{"compound": "trigonal In₂AlP₃", "space_group": "P3m1, no. 156", "method": "PBEsol", "volume [Å3/atom]": 24}
{"compound": "cubic CaBeGe", "space_group": "F4̄3m, no. 216", "method": "PET-OMat-S (machine-learned potential)", "volume [Å3/atom]": 21}
{"compound": "hexagonal InGa", "space_group": "P6̄m2, no. 187", "method": "PBEsol", "volume [Å3/atom]": 22}
{"compound": "orthorhombic ditantalum pentoxide (Ta₂O₅)", "space_group": "Cmmm, no. 65", "method": "PET-OMat-S (machine-learned potential)", "volume [Å3/atom]": 14, "experiment": "Ta2O5 (Pmmm): volume 12.73 Å³/atom (diffraction)"}
{"compound": "CuPdAg4", "space_group": "Pmmm", "method": "HSE06", "volume [Å3/atom]": 16}
{"compound": "rhombohedral Hf₂NiGa₃", "space_group": "R3̄m, no. 166", "method": "PBEsol", "volume [Å3/atom]": 15}
{"compound": "tetragonal HgSc₂Se₄", "space_group": "P4̄2m, no. 111", "method": "LDA", "volume [Å3/atom]": 27}
{"compound": "rhombohedral Nb₂V₃Fe", "space_group": "R3̄m, no. 166", "system": "+3% biaxial strain in the (0001) plane", "method": "HSE06", "volume [Å3/atom]": 15}
{"compound": "tetragonal NaMnSb", "space_group": "P4/nmm, no. 129", "method": "MACE-MPA-0 (machine-learned potential)", "volume [Å3/atom]": 26}
{"compound": "Sn2GeSi", "space_group": "Pmm2", "system": "-2.25% uniaxial strain along [010]", "method": "GFN1-xTB (tight binding)", "volume [Å3/atom]": 27}
{"compound": "Hf2ZrCo3Zn3In3", "space_group": "Imm2", "method": "HSE06", "volume [Å3/atom]": 16}
{"compound": "rhombohedral zinc fluorozirconate (ZnZrF₆)", "space_group": "R3̄, no. 148", "system": "+1.6% uniaxial strain along [0001]", "method": "PET-OMAD-S (machine-learned potential)", "volume [Å3/atom]": 16}
{"compound": "LiNbO3-type NiPbO₃", "method": "HSE06", "remark": "doubtful: the cells may be in different spin or electronic states, so their differences needn't come from the stated change", "volume [Å3/atom]": 11}
{"compound": "tetragonal Ge₄AsP₃", "space_group": "I4mm, no. 107", "system": "at 9 GPa", "method": "r2SCAN+SOC", "volume [Å3/atom]": 17}
{"compound": "orthorhombic FeMg₂", "space_group": "Cmcm, no. 63", "method": "HSE06", "volume [Å3/atom]": 19}
{"compound": "tetragonal Ga₄N₃P", "space_group": "I4̄2m, no. 121", "method": "PBEsol", "volume [Å3/atom]": 13}
{"compound": "orthorhombic Ti₂Pd₂LiAg", "space_group": "Amm2, no. 38", "method": "BEEF-vdW", "volume [Å3/atom]": 16}
{"compound": "orthorhombic NbW₃", "space_group": "Immm, no. 71", "system": "at 6 GPa", "method": "SevenNet-0 (machine-learned potential)", "volume [Å3/atom]": 16}
{"compound": "In3Al2N4Sb", "space_group": "R3m", "method": "vdW-DF2", "volume [Å3/atom]": 18}
{"compound": "monoclinic CsHSe", "space_group": "P2₁/m, no. 11", "method": "PET-OMat-S+D3(BJ) (machine-learned potential)", "volume [Å3/atom]": 33}
{"compound": "orthorhombic Ag₂ZnSiS₄", "space_group": "Pmn2₁, no. 31", "method": "PET-OMat-S (machine-learned potential)", "volume [Å3/atom]": 21}
{"compound": "BaSrNb2O6", "space_group": "Fm-3m", "method": "HSE06", "volume [Å3/atom]": 13}
{"compound": "tetragonal YAlO₂S", "space_group": "P4mm, no. 99", "method": "vdW-DF3-opt2", "volume [Å3/atom]": 15}
{"compound": "rhombohedral Pb₃SnSe₃Te", "space_group": "R3m, no. 160", "system": "-3% biaxial strain in the (0001) plane", "method": "GFN1-xTB (tight binding)", "volume [Å3/atom]": 25}